HSE06 gives olivine-type SnMg2S4 a theoretical smallest direct band-gap energy Eg,dir of 3.31 eV, a theoretical band-gap energy (incl. SOC) of 3.29 eV, a density of 3.21 g/cm^3 and an energy above the convex hull of competing phases of 3 meV/atom. In the lab, SnMg2S4 (Pnma) shows a band gap of 2.05 eV (orthorhombic, approximate) and a density of 3.237 g/cm³ (orthorhombic, single crystal, calculated from X-ray cell). r²SCAN+U+rVV10 predicts that CsBiMnCl6 (P312) has a shear elastic modulus of 5 GPa and an E of 14 GPa. r2SCAN gives AgPtF6 (silver platinum fluoride) (P-1, #2) (remark: without scattering by spins) a r2SCAN-BTE κl ∥ a at 300 K of 1.62 W/(m·K), a lattice thermal conductivity along the b axis at 300 K (BTE, r2SCAN) of 1.76 W/(m·K), a lattice contribution to the c-axis thermal conductivity at 300 K from Boltzmann transport theory at the r2SCAN level of 1.94 W/(m·K), a r2SCAN-BTE orientationally averaged lattice thermal conductivity at 300 K in the isotopically pure limit of 1.72 W/(m·K) and a lattice thermal conductivity along the most conductive direction at 300 K (BTE, r2SCAN) of 1.95 W/(m·K). r²SCAN+rVV10 gives tetragonal thallium indium ditelluride a r2SCAN-BTE κl ∥ a at 300 K of 0.31 W/(m·K), a lattice thermal conductivity along the b axis at 300 K (BTE, r2SCAN) of 0.31 W/(m·K), a lattice contribution to the c-axis thermal conductivity at 300 K from Boltzmann transport theory at the r2SCAN level of 1.00 W/(m·K), a Λ50 at 300 K (phonon BTE, r2SCAN) of 3.8 nm, a r2SCAN-BTE orientationally averaged lattice thermal conductivity at 300 K in the isotopically pure limit of 0.54 W/(m·K) and a four-phonon contribution to the total scattering rate of heat-carrying phonons at 300 K (BTE, r2SCAN) of 29.0 %. In experiments on it, the thermal conductivity is 0.5 W/(m K) (295 K). r²SCAN+U gives CuMn2P2O8 (P-1, #2) a density of 3.92 g/cm^3 and an energy above the convex hull of competing phases of -17 meV/atom. r2SCAN gives Sc2BiSb (R-3m) a V/N of 26.3 A^3/atom. r2SCAN gives B2 titanium aluminide (Pm-3m, #221) a V/N of 15.9 A^3/atom. r2SCAN gives the (100) surface plane of hafnium(IV) nitride (Hf3N4) (Fd-3m, #227) (remark: may be polar) a surface energy σ of 2.41 J/m². r2SCAN predicts that intermetallic RhCu2Ga7 (P4/mnc, #128) has a magnetization M of 0.00 μB/atom. r2SCAN predicts that HoCo2Ge2 (holmium cobalt germanide) (I4/mmm, #139) has a V/N of 15.6 A^3/atom. r2SCAN predicts that WMn3B4 (tungsten manganese boride) (Pmm2, #25) has a site magnetic moment (max.) of 2.44 μ_B, a μ_0M_s of 1.11 T, a Fermi-level spin polarization magnitude of 0.00 % and an energy of the lowest non-ferromagnetic order relative to the ferromagnetic state of 6 meV per magnetic atom. r²SCAN+rVV10 predicts that Cd3Zn2TeSe4 (C2) has a heat of formation of -0.71 eV per atom. HSE06 predicts that YAgO2 (yttrium silver oxide) (P63/mmc, #194) has a theoretical band gap of 3.85 eV. HSE06 gives YGa3N4 (Cm) a theoretical smallest direct band-gap energy Eg,dir of 2.83 eV, a theoretical band-gap energy (incl. SOC) of 2.52 eV, a density of 5.67 g/cm^3 and an energy above the convex hull of competing phases of 216 meV/atom. r2SCAN gives Mo2CoB2 (molybdenum cobalt boride) (Immm, #71) a shear elastic modulus of 211 GPa and an E of 521 GPa. r2SCAN gives Cu2GaAlTe4 (copper gallium aluminum telluride) (I-4, #82) (temperature: 300) a lattice contribution to the c-axis thermal conductivity at 300 K from Boltzmann transport theory at the r2SCAN level of 10.99 W/(m·K).